PBE0 predicts that Ge3Si [P3m1] (+3.6% shear strain between [1-100] and [0001]) (remark: doubtful: the step to a band edge, which was taken from another method's bands, may not hold here) has a theoretical direct band gap of 1.280 eV. r2SCAN gives LaGaO3 [Pm-3m] a theoretical direct band gap of 4.126 eV. As measured, LaGaO3 (Pnma) has a band gap of 4.4 eV.